With DFT (r2SCAN), we obtain for Sc6InSnC2 in Fm-3m (remark: doubtful: it includes the strain energy of another functional's geometry) a formation energy of -0.89 eV/atom.

With DFT (PBEsol), we obtain for Al2AsP in R-3m a bulk modulus of 98 GPa.

With DFT-LDA, we obtain for LiMgAgSn in F-43m a volume of 17.6 Å³/atom.

Calculations on fluorite-type strontium dichloride in Fm-3m with DFT (PBEsol) yield a hole mass (harmonic mean over directions) of 1.010 m_e, a shear modulus (Hill average) of 14.93 GPa, a Young's modulus (Hill average) of 39.62 GPa, an elastic constant C11 of 72.84 GPa, an elastic constant C12 of 20.85 GPa and an elastic constant C44 of 10.11 GPa. When it is measured, the shear modulus is 14.34 GPa (fluorite, 300 K, Hill average of single-crystal constants, pulse ultrasonic elastic constants), the C11 is 70.2 GPa, the C12 is 16.4 GPa and the C44 is 9.72 GPa (195 K, ultrasonic pulse echo).

Calculations on TiMo3 in Cmmm with DFT (PBEsol) yield a Poisson's ratio (Hill average) of 0.322, a longitudinal speed of sound in a polycrystal of 6.260 km/s, a transverse speed of sound in a polycrystal of 3.211 km/s and an elastic Debye temperature of 430.7 K.

Calculations on WZ indium monophosphide with DFT-LDA yield an electron effective mass of 0.05 m_e. Experimentally, InP (P63mc) has an electron mass of 0.078 m_e (nanostructure, along c, magneto-photoluminescence up to 29 T).

With GLLB-SC, we obtain for B2NP in P-4m2 a calculated band gap of 0.80 eV.

With DFT (PBEsol), we obtain for zinc-blende GaAs in F-43m a shear modulus (Hill average) of 42.90 GPa, a Young's modulus (Hill average) of 106.6 GPa, an elastic constant C11 of 108.8 GPa, an elastic constant C12 of 49.30 GPa, an elastic constant C44 of 54.80 GPa and a highest zone-centre vibration of the computed cell of 262.3 cm⁻¹. In experiments on it, the shear modulus is 46.6 GPa, the Young's modulus is 117 GPa, the C11 is 118.8 GPa (single crystal, 298 K, adiabatic), the C12 is 53.8 GPa (zincblende, 300 K, recommended value) and the C44 is 59.8 GPa (300 K).

Calculations on metallic silver in Fm-3m with DFT (r2SCAN) yield a density of states within about 0.2 eV of the Fermi level of 0.258 states/eV per atom, a mean Fermi velocity of 14.71 10⁵ m/s, a shear modulus (Hill average) of 29.45 GPa, a Young's modulus (Hill average) of 80.72 GPa, an elastic constant C11 of 124.5 GPa and an elastic constant C12 of 93.41 GPa. In the lab, it shows a shear modulus of 27 GPa (isotropic), a Young's modulus of 78 GPa (approximate), a C11 of 120 GPa (fcc, single crystal, 298 K) and a C12 of 93.4 GPa (fcc, 298 K).

Calculations on fluorite-type PtAl2 in Fm-3m (at 4.5 GPa) with DFT (PBEsol) (remark: without LO-TO splitting) yield a highest zone-center phonon of 315 cm-1.

With PET-OMAD-S (machine-learned potential), we obtain for Ru2RhAl3 in P-3m1 a bulk modulus of 200 GPa.

With PET-OMAD-S (machine-learned potential), we obtain for stishovite (SiO2) in P42/mnm (-3.6% uniaxial strain along [110]) an energy relative to the unstrained cell of 19.87 meV/atom and a uniaxial stress, positive in tension of -23.73 GPa.

With GW (G0W0@LDA), we obtain for cubic BaCl2 in Fm-3m a calculated smallest direct gap of 7.985 eV.

With PET-OMAD-S (machine-learned potential), we obtain for Li2RhIn in F-43m (remark: without LO-TO splitting) a highest zone-center phonon of 388 cm-1.

Calculations on InCu2Sb in P-6m2 with DFT (r2SCAN) yield an elastic constant C13 of 50.41 GPa, an elastic constant C33 of 163.5 GPa, an elastic constant C44 of 48.46 GPa, a Drude plasma energy (mean over directions) of 6.810 eV, a Drude plasma energy (in the basal plane) of 7.246 eV and a Drude plasma energy (along c) of 5.841 eV.

Calculations on NbAl in I41/amd with DFT-LDA yield a volume of 16.1 Å³/atom.

Calculations on L12 AuAg3 in Pm-3m with PET-OMAD-S (machine-learned potential) yield a volume of 16.6 Å³/atom.

With vdW-DF-cx, we obtain for AuIn2Sn in P-6m2 a formation energy of -0.05 eV/atom.

Calculations on cubic titanium(IV) carbide (-1.2% biaxial strain in the (001) plane) with MACE-MPA-0 (machine-learned potential) yield an energy relative to the unstrained cell of 6.417 meV/atom and a mean in-plane stress, positive in tension of -8.677 GPa.

Calculations on VRuSi in F-43m with PET-OMAD-S (machine-learned potential) yield a bulk modulus of 202 GPa.

With SCAN, we obtain for 3C-carborundum (at 10 GPa) an electron effective mass of 0.29 m_e. Experimentally, SiC (3C, F-43m) at ambient pressure has an electron mass of 0.32 m_e (conductivity).

Calculations on WSiC2 in P-4m2 with PET-OMAD-S (machine-learned potential) yield a lowest optical phonon at the zone centre (negative if imaginary) of 68.38 cm⁻¹.

Calculations on In2AlN3 in P-3m1 (+2.4% uniaxial strain along [0001]) with DFT (PBEsol) yield a hole mass (harmonic mean over directions) of 0.651 m_e, a shear modulus (Hill average) of 111.6 GPa, a Young's modulus (Hill average) of 279.3 GPa, an elastic constant C11 of 358.6 GPa and an elastic constant C12 of 128.3 GPa.

Calculations on KLi2Sb in Fm-3m with PET-OMAD-S (machine-learned potential) yield a bulk modulus of 26 GPa.